KScHBP2O9 (P-1): theory against experiment

Volume. Calculations give 11.99 Å³/atom with DFT-r2SCAN. In the lab it is 11.97 Å³/atom (295 K, diffraction).